First-principles data

With HSE06 hybrid DFT, we obtain for cubic Cs2PaCl6 (Fm-3m) a calculated least direct gap of 3.41 eV. Calculations on monoclinic Na2ZrO3 (C2/m) with HSE06 hybrid DFT yield a calculated least direct gap of 6.14 eV. Calculations on Pt4Ge3As2Se3 (R3) with r2SCAN meta-GGA yield a calculated least direct gap of 1.23 eV. With HSE06 hybrid DFT, we obtain for monoclinic Ca3WO6 (P2_1/c) a calculated least direct gap of 4.98 eV and a density of 5.17 g/cm³. Calculations on tetragonal Ga4GeSiTe2 (I-4) with HSE06 hybrid DFT yield a calculated least direct gap of 1.38 eV. With HSE06 hybrid DFT, we obtain for monoclinic SrSb2O6 (C2/m) a calculated least direct gap of 4.01 eV, a density of 5.25 g/cm³ and an energy above competing phases of 137 meV/atom. Calculations on triclinic KHCO3 (P1) with HSE06 hybrid DFT yield a calculated least direct gap of 7.31 eV. Calculations on triclinic Lu3GaZr2F20 (P1) with HSE06 hybrid DFT yield a calculated least direct gap of 8.29 eV. Calculations on rhombohedral NaNO3 (R32) with HSE06 hybrid DFT yield a calculated least direct gap of 5.55 eV. Calculations on trigonal LuAgCdSe3 (P3m1) with DFT (PBEsol) yield a calculated least direct gap of 0.72 eV. With HSE06 hybrid DFT, we obtain for monoclinic CsAg3S2 (C2/m) a calculated least direct gap of 1.33 eV. With HSE06 hybrid DFT, we obtain for orthorhombic Cs3AgAuI5 (Pnma) a calculated least direct gap of 3.58 eV and a calculated band gap with spin-orbit coupling of 3.44 eV. Calculations on Y2O2(O2) (P21/c) with HSE06 hybrid DFT yield a calculated least direct gap of 5.93 eV. Measurements on SnS2 (P-3m1) find a smallest direct gap of 2.88 eV (CdI2 type, single crystal, forbidden direct transitions, optical absorption), a band gap of 2.14 eV (300 K, optical absorption) and a density of 4.5 g/cm³ (288 to 298 K). With HSE06+D3, we obtain for 2H-SnS2 (P-3m1) a calculated least direct gap of 2.84 eV, a calculated band gap with spin-orbit coupling of 2.19 eV, a density of 4.65 g/cm³ and an energy above competing phases of -82 meV/atom. With r2SCAN meta-GGA, we obtain for rhombohedral NaSb(BO3)2 (R-3) a calculated least direct gap of 4.81 eV. Experimentally, PbO (P4/nmm) has a smallest direct gap of 2.84 eV (300 K, optical absorption). Calculations on β-PbO (Pbcm) with DFT (PBEsol) yield a calculated least direct gap of 2.24 eV.